DFT results

the RPA on the volume (on r2SCAN's orbitals) gives InCd2AgSe4 in I-42m a V_0 (RPA) of 28.02 A^3/atom. the RPA on the volume (on r2SCAN's orbitals) predicts that TaCuO3 in R-3c has a V_0 (RPA) of 11.01 A^3/atom. the RPA on the volume (on r2SCAN's orbitals) gives TlTh3C2 in P63/mmc a V_0 (RPA) of 23.43 A^3/atom. the RPA on the volume (on r2SCAN's orbitals) predicts that MoTaN in P4/nmm has a V_0 (RPA) of 12.26 A^3/atom. As measured, it has a volume of 12.34 Å³/atom (diffraction). the RPA on the volume (on r2SCAN's orbitals) predicts that ordered MoTe0.5Se1.5 in P3m1 has a V_0 (RPA) of 21.70 A^3/atom. the RPA on the volume (on r2SCAN's orbitals) gives FeNbB2 in Pnma a V_0 (RPA) of 9.83 A^3/atom. the RPA on the volume (on r2SCAN's orbitals) gives CsK2AlO3 in C2/m a V_0 (RPA) of 18.86 A^3/atom. the RPA on the volume (on r2SCAN's orbitals) predicts that PbLiCl3 in Cmcm has a V_0 (RPA) of 21.92 A^3/atom. the RPA on the volume (on r2SCAN's orbitals) predicts that CuScSi in Pnma has a V_0 (RPA) of 15.63 A^3/atom. the RPA on the volume (on r2SCAN's orbitals) gives Au2GeSeS2 in Cmc21 a V_0 (RPA) of 23.55 A^3/atom. the RPA on the volume (on r2SCAN's orbitals) gives Ag3P11 in Cm a V_0 (RPA) of 20.35 A^3/atom. As measured, Ag3P11 (Cm) has a volume of 20.31 Å³/atom (diffraction). the RPA on the volume (on PBEsol's orbitals) gives InNaO in C2/m a V_0 (RPA) of 17.48 A^3/atom. the RPA on the volume (on r2SCAN's orbitals) predicts that fcc Ni has a V_0 (RPA) of 10.93 A^3/atom. As measured, Ni (Fm-3m) has a volume of 10.94 Å³/atom (293 K, diffraction). the RPA on the volume (on r2SCAN's orbitals) gives Th2B2C3 in Pnnm a V_0 (RPA) of 13.56 A^3/atom. the RPA on the volume (on r2SCAN's orbitals) gives chondrodite Mg5Si2O8F2 a V_0 (RPA) of 10.48 A^3/atom. In the lab, it shows a volume of 10.29 Å³/atom (296 K, diffraction). the RPA on the volume (on r2SCAN's orbitals) predicts that CdLiRbTe2 in I-4m2 has a V_0 (RPA) of 31.51 A^3/atom. the RPA on the volume (on r2SCAN's orbitals) predicts that YTlSe2 in R-3m has a V_0 (RPA) of 28.57 A^3/atom. the RPA on the volume (on r2SCAN's orbitals) predicts that CaLiBr3 in P21/m has a V_0 (RPA) of 29.02 A^3/atom. the RPA on the volume (on PBEsol's orbitals) gives Na3SbO4 in P2/c a V_0 (RPA) of 12.23 A^3/atom. Experimentally, Na3SbO4 (P2/c) has a volume of 12.21 Å³/atom (diffraction). the RPA on the volume (on r2SCAN's orbitals) predicts that Zn2BiLi3O6 in C2/m has a V_0 (RPA) of 10.08 A^3/atom. the RPA on the volume (on r2SCAN's orbitals) gives alpha-Li3BN2 a V_0 (RPA) of 9.24 A^3/atom. Experimentally, it has a volume of 9.45 Å³/atom (diffraction). the RPA on the volume (on r2SCAN's orbitals) predicts that ThLaN2 in R-3m has a V_0 (RPA) of 17.78 A^3/atom. the RPA on the volume (on r2SCAN's orbitals) predicts that InSbO4·H2O in P-1 has a V_0 (RPA) of 12.10 A^3/atom. the RPA on the volume (on r2SCAN's orbitals) gives Sn3Rh2Li3 in Pn-3m a V_0 (RPA) of 16.02 A^3/atom.